* ZrTiAg (I4mm), under uniaxial strain of +2% in the [100] direction: DFT-r2SCAN unit cell dimension c 11.62 Å, density ρ 7.093 g/cm^3, average nearest-neighbor distance ⟨d_NN⟩ 2.868 Å, shortest bond length from Ti to its first coordination sphere 2.822 Å, longest Ti bond length in the first coordination shell 3.187 Å, ⟨ε_⊥⟩ -0.669 %
* Ti2AlC (R-3m), (11-20) in-plane biaxial strain of -1%: DFT-r2SCAN unit cell dimension c 20.45 Å, density ρ 4.082 g/cm^3, average nearest-neighbor distance ⟨d_NN⟩ 2.281 Å, shortest bond length from C to its first coordination sphere 2.087 Å, longest C bond length in the first coordination shell 2.103 Å, out-of-plane strain ε_⊥ for the (11-20) orientation 0.394 %; vs observed: unstrained Ti2AlC (211 MAX phase, P63/mmc): density = 4.1 g/cm³
* VPd2Au (P4/mmm), under uniaxial strain of -1.5% in the [100] direction: DFT-r2SCAN unit cell dimension c 7.964 Å, density ρ 12.77 g/cm^3, average nearest-neighbor distance ⟨d_NN⟩ 2.664 Å, shortest bond length from Au to its first coordination sphere 2.721 Å, longest Au bond length in the first coordination shell 2.921 Å, ⟨ε_⊥⟩ 0.472 %
* BeHg2Zn2Se5 (I-4m2), -2.4% uniaxial strain along [100]: DFT-HSE06 unit cell dimension c 29.92 Å, density ρ 6.515 g/cm^3, average nearest-neighbor distance ⟨d_NN⟩ 2.445 Å, shortest bond length from Zn to its first coordination sphere 2.449 Å, longest Zn bond length in the first coordination shell 2.469 Å, ⟨ε_⊥⟩ 0.693 %
* CuGe4S2Se3 (R3m): DFT-PBEsol (remark: doubtful) unit cell dimension c 49.73 Å
* D019 Fe3Ga, (10-10) in-plane biaxial strain of +0.8%: DFT-PBEsol unit cell dimension c 4.145 Å, density ρ 8.450 g/cm^3, average nearest-neighbor distance ⟨d_NN⟩ 2.463 Å, shortest bond length from Fe to its first coordination sphere 2.438 Å, longest Fe bond length in the first coordination shell 2.672 Å, out-of-plane strain ε_⊥ for the (10-10) orientation -0.640 %
* Pb2HfSnO6 (R3): DFT-r2SCAN (remark: doubtful: two programs disagree under PBEsol) unit cell dimension c 20.25 Å
* HgZn4SSe4 (R3m), -1% biaxial strain in the (10-10) plane: DFT-HSE06 unit cell dimension c 49.49 Å, density ρ 5.748 g/cm^3, average nearest-neighbor distance ⟨d_NN⟩ 2.440 Å, shortest bond length from Se to its first coordination sphere 2.442 Å, longest Se bond length in the first coordination shell 2.613 Å, out-of-plane strain ε_⊥ for the (10-10) orientation 0.889 %
* wurtzite zinc telluride, (10-10) in-plane biaxial strain of -2.4%: DFT-r2SCAN unit cell dimension c 6.930 Å, density ρ 5.777 g/cm^3, average nearest-neighbor distance ⟨d_NN⟩ 2.613 Å, shortest bond length from Zn to its first coordination sphere 2.613 Å, longest Zn bond length in the first coordination shell 2.639 Å, out-of-plane strain ε_⊥ for the (10-10) orientation 1.846 %; vs observed: unstrained ZnTe (F-43m): density = 5.72 g/cm³; unstrained ZnTe (hexagonal high-temperature form, P63mc): a = 4.31, c = 7.09 Å (high-temperature form, above 430 C)
* O1-nickel dioxide: HSE06+D3 (remark: doubtful: two programs disagree under rVV10) unit cell dimension c 4.589 Å
* tetragonal scheelite BVO (I41/a), (110) in-plane biaxial strain of +3%: DFT-r2SCAN unit cell dimension c 11.97 Å, density ρ 6.772 g/cm^3, average nearest-neighbor distance ⟨d_NN⟩ 1.825 Å, shortest bond length from V to its first coordination sphere 1.688 Å, longest V bond length in the first coordination shell 1.766 Å, out-of-plane strain ε_⊥ for the (110) orientation -1.728 %; vs observed: unstrained BiVO4 (pucherite, Pbcn): density = 6.69 g/cm³; unstrained BiVO4 (tetragonal scheelite type, I41/a): a = 5.147, c = 11.722 Å
* Au2HgGeTe4 (I-42m), -0.5% uniaxial strain along [100]: DFT-r2SCAN unit cell dimension c 12.43 Å, density ρ 7.721 g/cm^3, average nearest-neighbor distance ⟨d_NN⟩ 2.699 Å, shortest bond length from Te to its first coordination sphere 2.656 Å, longest Te bond length in the first coordination shell 2.878 Å, ⟨ε_⊥⟩ 0.210 %
* ZnMoN2 (P63/mmc), (10-10) in-plane biaxial strain of +0.75%: DFT-HSE06 unit cell dimension c 10.77 Å, density ρ 8.053 g/cm^3, average nearest-neighbor distance ⟨d_NN⟩ 2.116 Å, shortest bond length from Zn to its first coordination sphere 2.178 Å, longest Zn bond length in the first coordination shell 2.195 Å, out-of-plane strain ε_⊥ for the (10-10) orientation -0.443 %
* RbNaZn2Sb2 (P-3m1): DFT-HSE06 (remark: doubtful: two programs disagree under PBEsol) unit cell dimension c 10.08 Å
* Mg2CdZn2O5 (R-3m), under uniaxial strain of -0.75% in the [1-100] direction: DFT-r2SCAN unit cell dimension c 37.88 Å, density ρ 6.060 g/cm^3, average nearest-neighbor distance ⟨d_NN⟩ 2.133 Å, shortest bond length from O to its first coordination sphere 2.096 Å, longest O bond length in the first coordination shell 2.330 Å, ⟨ε_⊥⟩ 0.210 %
* K2TlAsCl6 (R3), (11-20) in-plane biaxial strain of +1.6%: DFT-HSE06 unit cell dimension c 19.82 Å, density ρ 2.880 g/cm^3, average nearest-neighbor distance ⟨d_NN⟩ 2.687 Å, shortest bond length from As to its first coordination sphere 2.435 Å, longest As bond length in the first coordination shell 2.602 Å
* rhombohedral nickel carbide, (10-10) in-plane biaxial strain of +2%: DFT-r2SCAN unit cell dimension c 13.08 Å, density ρ 8.009 g/cm^3, average nearest-neighbor distance ⟨d_NN⟩ 1.869 Å, shortest bond length from Ni to its first coordination sphere 1.868 Å, longest Ni bond length in the first coordination shell 1.884 Å, out-of-plane strain ε_⊥ for the (10-10) orientation -2.203 %; vs observed: unstrained Ni3C (R-3c): a = 4.553, c = 12.92 Å; unstrained Ni3C (trigonal, R-3c): density = 7.957 g/cm³
* MgZn2In2O6 (R3m), (11-20) in-plane biaxial strain of -1%: DFT-r2SCAN unit cell dimension c 41.13 Å, density ρ 5.758 g/cm^3, average nearest-neighbor distance ⟨d_NN⟩ 1.990 Å, shortest bond length from O to its first coordination sphere 1.916 Å, longest O bond length in the first coordination shell 2.216 Å, out-of-plane strain ε_⊥ for the (11-20) orientation 1.078 %
* InGaN2 (P-4m2), (100) in-plane biaxial strain of -1%: DFT-r2SCAN unit cell dimension c 4.750 Å, density ρ 6.661 g/cm^3, average nearest-neighbor distance ⟨d_NN⟩ 2.009 Å, shortest bond length from In to its first coordination sphere 2.134 Å, longest In bond length in the first coordination shell 2.137 Å, out-of-plane strain ε_⊥ for the (100) orientation 0.711 %
* Sn2Pb3Se2Te3 (R3m), under uniaxial strain of -2.4% in the [1-100] direction: DFT-r2SCAN unit cell dimension c 55.30 Å, density ρ 7.415 g/cm^3, average nearest-neighbor distance ⟨d_NN⟩ 3.095 Å, shortest bond length from Se to its first coordination sphere 2.980 Å, longest Se bond length in the first coordination shell 3.121 Å
* LiHF (C2/m): DFT-PBEsol (remark: doubtful) unit cell dimension c 6.931 Å, conventional-cell β 102.5 deg
* HgCdC4N4S4 (I-4), -3% uniaxial strain along [100]: DFT-r2SCAN (remark: doubtful: two programs disagree under PBEsol) unit cell dimension c 4.329 Å; vs observed: unstrained HgCdC4N4S4 (I-4): c = 4.218 Å (X-ray diffraction)
* Zn4SeSPo2 (I-4), +2% uniaxial strain along [110]: DFT-HSE06 unit cell dimension c 11.69 Å, density ρ 6.197 g/cm^3, average nearest-neighbor distance ⟨d_NN⟩ 2.486 Å, shortest bond length from Zn to its first coordination sphere 2.385 Å, longest Zn bond length in the first coordination shell 2.758 Å
* Ge3Ga3Sb3SeS2 (P31m), -1% uniaxial strain along [11-20]: r²SCAN+D3(BJ) unit cell dimension c 8.004 Å, density ρ 4.939 g/cm^3, average nearest-neighbor distance ⟨d_NN⟩ 2.458 Å, shortest bond length from Sb to its first coordination sphere 2.585 Å, longest Sb bond length in the first coordination shell 2.594 Å, ⟨ε_⊥⟩ 0.328 %
* Mg2CdO3 (P-3m1), (10-10) in-plane biaxial strain of +0.8%: DFT-r2SCAN unit cell dimension c 7.773 Å, density ρ 5.427 g/cm^3, average nearest-neighbor distance ⟨d_NN⟩ 2.152 Å, shortest bond length from Cd to its first coordination sphere 2.336 Å, longest Cd bond length in the first coordination shell 2.345 Å, out-of-plane strain ε_⊥ for the (10-10) orientation -0.514 %
* CsRb2KS2 (P-4m2), under uniaxial strain of +1.2% in the [100] direction: DFT-r2SCAN unit cell dimension c 7.772 Å, density ρ 2.847 g/cm^3, average nearest-neighbor distance ⟨d_NN⟩ 3.345 Å, shortest bond length from K to its first coordination sphere 3.299 Å, longest K bond length in the first coordination shell 3.338 Å, ⟨ε_⊥⟩ -0.402 %
* ZrNbSb (I4/mmm), (100) in-plane biaxial strain of +1%: DFT-r2SCAN unit cell dimension c 15.14 Å, density ρ 7.946 g/cm^3, average nearest-neighbor distance ⟨d_NN⟩ 2.920 Å, shortest bond length from Sb to its first coordination sphere 2.915 Å, longest Sb bond length in the first coordination shell 2.952 Å, out-of-plane strain ε_⊥ for the (100) orientation -1.461 %
* NaMnCl3 (R-3), -1.5% biaxial strain in the (11-20) plane: DFT-HSE06 unit cell dimension c 18.47 Å, density ρ 2.618 g/cm^3, average nearest-neighbor distance ⟨d_NN⟩ 2.562 Å, shortest bond length from Cl to its first coordination sphere 2.514 Å, longest Cl bond length in the first coordination shell 2.903 Å, out-of-plane strain ε_⊥ for the (11-20) orientation 1.335 %; vs observed: unstrained NaMnCl3 (ilmenite type, R-3): a = 6.591, c = 18.627 Å (single crystal, single-crystal X-ray diffraction), density = 2.62 g/cm³ (293 K, immersion in toluene)
* Y2Co3Al (R-3m): DFT-r2SCAN (remark: doubtful: two programs disagree under PBEsol) unit cell dimension c 11.58 Å
* TeS (P63mc): DFT-PBEsol (remark: doubtful) unit cell dimension c 9.241 Å
* KNaS2O5 (P21/m): DFT-PBEsol (remark: doubtful) unit cell dimension c 9.017 Å
* Ge3Si2C (P3m1), (10-10) in-plane biaxial strain of +0.5%: DFT-r2SCAN unit cell dimension c 9.158 Å, density ρ 4.324 g/cm^3, average nearest-neighbor distance ⟨d_NN⟩ 2.164 Å, shortest bond length from Si to its first coordination sphere 1.894 Å, longest Si bond length in the first coordination shell 2.412 Å, out-of-plane strain ε_⊥ for the (10-10) orientation -0.287 %